Within DFT (PBE), Ga5CoY [P4/mmm] (ε_biax = +1.5% in the (001) plane) is found to have a volume of 17.8 Å³/atom.
Within PET-OMat-S (machine-learned potential), TiNb4CN4 [R3m] (at 5 gigapascals) is found to have a volume of 10.7 Å³/atom.
Within EAM (force field), Cu4AuPd3 [Pmm2] is found to have a volume of 13.7 Å³/atom.
Within DFT (PBE), Sn2NiCu3Ag2 [Pm] (ε_biax = -1.2% in the (001) plane) is found to have a volume of 15.8 Å³/atom.
When TiPbO3 (P4mm) at ambient pressure is measured, the volume is 12.62 Å³/atom (298 K, diffraction). Within MACE-MPA-0 (machine-learned potential), tetragonal TiPbO3 (at 5 gigapascals) is found to have a volume of 12.6 Å³/atom.
Within DFT (LDA), NbTa3O10 [Pm] (ε_biax = -0.8% in the (001) plane) is found to have a volume of 13.4 Å³/atom.
Within MACE-MPA-0 (machine-learned potential), AlRh2Ti [P4/mmm] is found to have a volume of 14.2 Å³/atom.
In experiments on NbBiO4 (Pnna), the volume is 13.83 Å³/atom (diffraction). NbBiO4 [Pnna] was studied in DFT (r2SCAN), where its volume equals 14.0 Å³/atom.
Experimentally, Al (Fm-3m) has a volume of 16.60 Å³/atom (diffraction). Al [I41/amd] was studied in DFT (PBE), where its volume equals 19.1 Å³/atom.
CSi5 [C2/m] was studied in PET-OMat-S (machine-learned potential), where its volume equals 16.7 Å³/atom.
Within DFT (r2SCAN), Cr2CuScS4 [P4/mmm] is found to have a volume of 16.7 Å³/atom.
Within DFT (r2SCAN), Cd2BeS2Se [P3m1] is found to have a volume of 22.7 Å³/atom.
Experiment gives ZrIr (Pm-3m) a volume of 18.26 Å³/atom (diffraction). Within SevenNet-0 (machine-learned potential), ZrIr [Pm-3m] is found to have a volume of 18.2 Å³/atom.
In experiments on unstrained CaFCl (P4/nmm), the volume is 17.23 Å³/atom (diffraction). Within MACE-MPA-0 (machine-learned potential), CaFCl [P4/nmm] (ε_biax = +0.75% in the (001) plane) is found to have a volume of 17.5 Å³/atom.
Within r2SCAN+rVV10, ZrSSe [P3m1] is found to have a volume of 24.2 Å³/atom.
Within PET-OMat-S (machine-learned potential), AlScGaN3 [P3m1] is found to have a volume of 9.9 Å³/atom.
Within DFT (PBEsol), SnIn5 [C2/m] (ε_biax = +1.5% in the (010) plane) is found to have a volume of 26.0 Å³/atom.
Within DFT (LDA), SnPb4S4Te [R3m] ([010] axis strained uniaxially by +4.5%) is found to have a volume of 25.9 Å³/atom.
When ZnKNaO2 (P21/c) at ambient pressure is measured, the volume is 15.13 Å³/atom (diffraction). Within DFT (PBEsol), ZnKNaO2 [I4mm] (at 7.5 gigapascals) is found to have a volume of 15.0 Å³/atom.
Within MACE-MPA-0 (machine-learned potential), Ge2Pb3C3Sn2 [P3m1] is found to have a volume of 22.2 Å³/atom.
Within MACE-MPA-0 (machine-learned potential), Sn2Pb2Au [Ccc2] (ε_biax = +2% in the (001) plane) is found to have a volume of 28.6 Å³/atom.
Within PET-OMAD-S (machine-learned potential), Al2InPAs2 [Imm2] is found to have a volume of 23.7 Å³/atom.
TiZrSi2 [P2/m] was studied in DFT (PBEsol), where its volume equals 15.8 Å³/atom.
CsSnCl2Br [P4/mmm] (+3% biaxial strain in the (001) plane) was studied in DFT (r2SCAN), where its volume equals 38.2 Å³/atom.
Cd3AsBi [Cmme] was studied in DFT (PBE), where its volume equals 29.9 Å³/atom.
Within EAM (force field), L11 NiCu [R-3m] is found to have a volume of 11.3 Å³/atom.
Within DFT (PBEsol), Ni3CoGe2Si2 [Pm] ([010] axis strained uniaxially by +3%) is found to have a volume of 12.4 Å³/atom.
In the lab, SrSe (Fm-3m) shows a volume of 30.23 Å³/atom (diffraction). Within DFT (PBEsol), rock-salt SrSe is found to have a volume of 29.9 Å³/atom.
Within GFN1-xTB (tight binding), Al5P4Bi [I-4] is found to have a volume of 24.0 Å³/atom.
Within DFT (LDA), NaBiS2 [R-3m] is found to have a volume of 23.0 Å³/atom.
In3P2As [Cc] ([001] axis strained uniaxially by -0.5%) was studied in DFT (PBEsol), where its volume equals 26.2 Å³/atom.
zinc-blende SiGe [F-43m] (ε_biax = +1% in the (001) plane) was studied in DFT (LDA), where its volume equals 21.0 Å³/atom.